wolframite-type WNiO4, +1.5% (100) biaxial strain by HSE (remark: not the ground state) => largest spin moment on one atom 1.762 μB, energy relative to the unstrained cell 4.171 meV/atom, mean in-plane stress, positive in tension 4.216 GPa; vs measured: unstrained WNiO4 (P2/c): ordered moment = 2.25 μB (single crystal, for Ni, single-crystal neutron diffraction)